Computed values

Calculations on Ge3Te4 (No. 166) with DFT (LDA) (remark: doubtful) yield an average DOS within approximately ±0.2 eV of the Fermi level of 0.526 states/eV per atom.
Calculations on Ag2InGaF6 (C2/m) with DFT-r2SCAN (remark: without LO-TO splitting) yield a top zone-centre optical mode of 534 cm⁻¹.
With DFT-r2SCAN, we obtain for SrPtCu (P-6m2) (on the lattice of SrPtZn) an average DOS within approximately ±0.2 eV of the Fermi level of 0.359 states/eV per atom, an average Fermi velocity of 7.110 10⁵ m/s, an orientationally averaged unscreened plasma frequency of 4.572 eV, an intraband plasma energy for polarisation parallel to the basal plane of 5.101 eV, a Drude plasma frequency for light polarized along c of 3.265 eV and a direction-averaged ρλ of 17.57 10⁻¹⁶ Ω m².
With DFT-PBEsol, we obtain for GeV3C3Sn (No. 38) an enthalpy of formation of 0.46 eV/atom.
Calculations on La4Ga2Al4SnGe (Imm2) with DFT-PBEsol yield an atomic volume of 24.0 Å³ per atom.
Calculations on BaKSb (No. 129) with PET-OMat-S (machine-learned potential) (remark: without LO-TO splitting) yield a top zone-centre optical mode of 119 cm⁻¹.
With MACE-MPA-0 (machine-learned potential), we obtain for Sn6Zr (No. 225) an atomic volume of 27.3 Å³ per atom.
Calculations on ZnPt2Sc (No. 139) with SCAN+rVV10 yield an enthalpy of formation of -1.14 eV/atom.
Calculations on Be4SO3 (No. 38) with r2SCAN+D3(BJ) yield a softest optical mode frequency at q = 0 (negative if unstable) of 141.6 cm⁻¹, an orientationally averaged electronic relative permittivity εr,∞ of 3.662 and a static refractive index n(0) averaged over directions of 1.913.
With DFT-PBEsol, we obtain for Al2GaAs2Sb (No. 156) an atomic volume of 24.8 Å³ per atom.
With DFT (LDA), we obtain for 3R-GaSe (uniaxially strained by +1.6% along [11-20]) a softest optical mode frequency at q = 0 (negative if unstable) of 56.14 cm⁻¹.
With DFT-r2SCAN, we obtain for Rb2Zn2PAs (P-6m2) an atomic volume of 27.2 Å³ per atom.
Calculations on BiNaS2 (No. 166) (lattice fixed to that of NaDyS2) with DFT-HSE06 yield a theoretical band gap of 2.18 eV. Experimentally, BiNaS2 (alloy, Fm-3m) has a band gap of 1.4 eV (nanostructure, optical absorption).
With DFT-r2SCAN, we obtain for La2Ag3Zn (Cm) an electron-phonon resistivity at 300 K of 55.2 μΩ-cm.
Calculations on Y2SiSe (No. 123) with DFT-r2SCAN yield an in-plane ρ0 × λ (⊥ c) of 40.08 10⁻¹⁶ Ω m² and a (ρλ)_c of 42.77 10⁻¹⁶ Ω m².
With DFT-r2SCAN, we obtain for In2Cu2Ni3Co (No. 69) an enthalpy of formation of 0.02 eV/atom.
Calculations on GaZn3Pd3Ba3Si2 (No. 8) with vdW-DF-cx yield an atomic volume of 23.4 Å³ per atom.
Calculations on Ga2Ti6As (No. 189) with DFT-r2SCAN yield an average DOS within approximately ±0.2 eV of the Fermi level of 0.736 states/eV per atom.
Calculations on WYN3 (No. 161) (external pressure of 5 GPa) with DFT-PBEsol yield a static dielectric constant ε0 of 78.6.
With DFT (LDA), we obtain for Ge2In2Te5 (No. 164) (remark: without LO-TO splitting) a top zone-centre optical mode of 189 cm⁻¹.
Calculations on Sc3Rb3TeSe5 (No. 8) with vdW-DF3-opt1 (remark: doubtful: it includes the strain energy of another functional's geometry) yield an enthalpy of formation of -1.64 eV/atom.
With PBE0, we obtain for Rb2CsAt3 (No. 164) a theoretical band gap of 4.58 eV.
With DFT (LDA), we obtain for MgZnO2 (P-6m2) an atomic volume of 10.7 Å³ per atom.
With DFT-PBEsol, we obtain for SbAlF6 (No. 148) (lattice fixed to that of IrAlF6) a softest optical mode frequency at q = 0 (negative if unstable) of 106.7 cm⁻¹.
Calculations on CuVTi2 (No. 131) (lattice fixed to that of Ti2VAu) with DFT-PBEsol (remark: without LO-TO splitting) yield a top zone-centre optical mode of 323 cm⁻¹.
Calculations on NbScPb2O6 (No. 148) with vdW-DF3-opt2 (remark: without LO-TO splitting) yield a top zone-centre optical mode of 780 cm⁻¹.
With DFT-HSE06, we obtain for AlW5 (No. 123) (lattice fixed to that of Cr5Al) an average DOS within approximately ±0.2 eV of the Fermi level of 0.511 states/eV per atom.
Calculations on BePb2S3 (No. 71) with DFT-PBEsol yield an enthalpy of formation of -0.43 eV/atom.
Calculations on CoZn2MnSe4 (No. 111) with DFT-HSE06 yield an atomic volume of 24.3 Å³ per atom.
Calculations on Au2Ni3Y (No. 191) with SevenNet-l3i5 (machine-learned potential) yield an elastic constant C44 of 39.95 GPa, a Poisson's ratio from the Hill-averaged bulk and shear moduli of 0.333, a longitudinal sound velocity vl (polycrystalline) of 4.203 km s⁻¹, a S-wave velocity of the polycrystalline material of 2.103 km s⁻¹ and a θD from the mean sound velocity of 275.8 K.
Calculations on GaAcF6 (No. 166) (external pressure of 16 GPa) with DFT-HSE06 yield a volume change of -10.83 %.
With r2SCANh, we obtain for half-Heusler IrHfSb (No. 216) an atomic volume of 20.6 Å³ per atom.